Computed values

Task: estimate the PBEsol result for RuCoNiSi6 (P3m1) (at 4.5 GPa).
Answer: lattice constant a 3.797 Å, lattice constant c 9.475 Å, density 5.435 g/cm³, mean distance to the nearest neighbour 2.301 Å, shortest distance from Ni to its first shell of neighbours 2.316 Å and longest distance from Ni to its first shell of neighbours 2.337 Å

Q: What does PBE give for SrLi4CTe (R3m) (at 6 GPa)?
A: The lattice constant a is 4.068 Å, the lattice constant c is 23.06 Å, the density is 3.842 g/cm³, the mean distance to the nearest neighbour is 2.360 Å, the shortest distance from Sr to its first shell of neighbours is 2.641 Å and the longest distance from Sr to its first shell of neighbours is 3.304 Å.

Task: estimate the PBEsol result for BiSbTe3 (R3m).
Answer: lattice constant a 4.418 Å, lattice constant c 27.75 Å, density 7.578 g/cm³, mean distance to the nearest neighbour 3.131 Å, shortest distance from Sb to its first shell of neighbours 3.108 Å and longest distance from Sb to its first shell of neighbours 3.141 Å

Task: estimate the PBE result for CuAlO2 (P3m1) (at 4 GPa).
Answer: lattice constant a 3.040 Å, lattice constant c 5.503 Å, density 4.619 g/cm³, mean distance to the nearest neighbour 1.828 Å and mean distance from the Al site to its 4 nearest neighbours 1.813 Å
Measurements on CuAlO2 (rhombohedral, R-3m) at ambient pressure find a density of 5.104 g/cm³ (X-ray).

Q: What does PBE give for KCo4Sb12 (Im-3)?
A: The lattice constant a is 9.203 Å.

Task: estimate the PBEsol result for In3GaP4 (Amm2) (-0.75% biaxial strain in the (001) plane).
Answer: lattice constant a 4.048 Å, lattice constant b 8.100 Å, lattice constant c 11.64 Å, density 4.683 g/cm³, mean distance to the nearest neighbour 2.447 Å and shortest distance from Ga to its first shell of neighbours 2.384 Å

Q: What does r²SCAN give for a freestanding sheet of In4TeSeS2 (+1% uniaxial strain in its plane, at right angles to a shortest lattice vector)?
A: The lattice constant a is 4.029 Å, the lattice constant b is 7.023 Å, the mean distance to the nearest neighbour is 2.593 Å, the height between the outermost atoms is 5.577 Å, the shortest distance from Te to its first shell of neighbours is 2.812 Å and the longest distance from Te to its first shell of neighbours is 2.828 Å.

Q: What does PBE give for 2H-YCuO2 (P63/mmc) (at 3 GPa)?
A: The lattice constant a is 3.515 Å, the lattice constant c is 11.40 Å, the density is 5.022 g/cm³, the mean distance to the nearest neighbour is 1.935 Å, the shortest distance from O to its first shell of neighbours is 1.822 Å and the longest distance from O to its first shell of neighbours is 1.822 Å.
In experiments on YCuO2 (P63/mmc) at ambient pressure, a = 3.522, c = 11.42 Å (powder).

Task: estimate the r²SCAN result for Nb2O5 (niobium pentoxide) (I4/mmm).
Answer: lattice constant a 5.240 Å, lattice constant c 9.599 Å, density 3.350 g/cm³, mean distance to the nearest neighbour 1.907 Å and shortest distance from Nb to another atom 1.887 Å
When Nb2O5 (phase not stated) is measured, the density is 4.55 g/cm³.

Q: What does PBE give for Zr2Co2PSb (R3m)?
A: The lattice constant a is 4.170 Å, the lattice constant c is 20.56 Å, the density is 7.290 g/cm³, the mean distance to the nearest neighbour is 2.464 Å, the shortest distance from Sb to its first shell of neighbours is 2.593 Å and the longest distance from Sb to its first shell of neighbours is 2.628 Å.

Task: estimate the PBEsol result for Ba3FeN3 (P6_3/m) (-4.5% biaxial strain in the (0001) plane).
Answer: lattice constant a 7.603 Å, lattice constant c 5.754 Å, density 5.878 g/cm³, mean distance to the nearest neighbour 2.141 Å, shortest distance from Fe to its first shell of neighbours 1.708 Å and longest distance from Fe to its first shell of neighbours 1.708 Å

Task: estimate the PBE result for MoO2Se (P4/mmm) (at 15 GPa).
Answer: lattice constant a 3.694 Å, lattice constant c 4.893 Å, density 5.147 g/cm³, mean distance to the nearest neighbour 1.997 Å, shortest distance from Se to its first shell of neighbours 2.447 Å and longest distance from Se to its first shell of neighbours 2.447 Å

Q: What does r2SCAN+D3(BJ) give for TiSn2S4Se2 (P3m1)?
A: The lattice constant a is 3.635 Å, the lattice constant c is 17.90 Å, the density is 4.633 g/cm³, the mean distance to the nearest neighbour is 2.552 Å, the shortest distance from Ti to its first shell of neighbours is 2.448 Å and the longest distance from Ti to its first shell of neighbours is 2.595 Å.

Task: estimate the PBE result for Mn2CoNi (Pmmm).
Answer: lattice constant a 2.509 Å, lattice constant b 3.555 Å, lattice constant c 5.024 Å, density 8.430 g/cm³, mean distance to the nearest neighbour 2.490 Å and shortest distance from Ni to its first shell of neighbours 2.509 Å

Task: estimate the r2SCAN+rVV10 result for SrSnBr4 (P4/nmm).
Answer: lattice constant a 5.599 Å, lattice constant c 11.90 Å, density 4.682 g/cm³, mean distance to the nearest neighbour 2.940 Å, shortest distance from Br to its first shell of neighbours 2.678 Å and longest distance from Br to its first shell of neighbours 3.517 Å

Q: What does PBEsol give for HfZr3O8 (C2/m)?
A: The lattice constant a is 9.686 Å, the lattice constant b is 6.464 Å, the lattice constant c is 4.843 Å, the density is 6.355 g/cm³, the mean distance to the nearest neighbour is 2.085 Å and the β of the conventional cell is 90.06 °.

Q: What does PBE+U give for NaFe2Ge3O9 (P-1)?
A: The lattice constant a is 6.968 Å, the lattice constant b is 7.720 Å and the lattice constant c is 7.737 Å.

Q: What does PBEsol give for Cd4S3Se (P3m1) (at 3 GPa)?
A: The lattice constant a is 4.109 Å, the lattice constant c is 13.42 Å, the density is 5.287 g/cm³, the mean distance to the nearest neighbour is 2.503 Å and the mean distance from the Cd site to its 4 nearest neighbours is 2.517 Å.

Q: What does PBEsol give for HfTi2N3 (P-3m1) (-0.8% biaxial strain in the (11-20) plane)?
A: The lattice constant a is 3.046 Å, the lattice constant c is 7.357 Å, the density is 8.828 g/cm³, the mean distance to the nearest neighbour is 2.125 Å, the shortest distance from Hf to its first shell of neighbours is 2.185 Å and the longest distance from Hf to its first shell of neighbours is 2.195 Å.

Task: estimate the PBE result for AlGaSb2 (P-4m2).
Answer: lattice constant a 4.405 Å, lattice constant c 6.215 Å, density 4.685 g/cm³ and mean distance to the nearest neighbour 2.695 Å

Task: estimate the PBEsol result for ZrPtSi (P4_222).
Answer: lattice constant a 6.149 Å, lattice constant c 6.028 Å, density 9.164 g/cm³, mean distance to the nearest neighbour 2.613 Å, shortest distance from Zr to its first shell of neighbours 2.648 Å and longest distance from Zr to its first shell of neighbours 3.074 Å

Task: estimate the PBE result for MoC (P63/mmc) (at 10 GPa).
Answer: lattice constant a 2.883 Å, lattice constant c 5.676 Å, density 8.775 g/cm³ and mean distance to the nearest neighbour 2.187 Å
Experiment gives MoC (hexagonal) at ambient pressure a density of 9.06 g/cm³.

Task: estimate the PBEsol result for B4NP2As (Amm2) (at 8 GPa).
Answer: lattice constant a 3.065 Å, lattice constant b 6.158 Å, lattice constant c 8.658 Å, density 3.945 g/cm³ and mean distance to the nearest neighbour 1.768 Å

Task: estimate the PBEsol result for YNi2Si2 (I4/mmm).
Answer: lattice constant a 3.926 Å, lattice constant c 9.443 Å, density 5.989 g/cm³ and mean distance to the nearest neighbour 2.428 Å
Measurements on YNi2Si2 (I4/mmm) find a = 3.959, c = 9.55 Å (diffraction).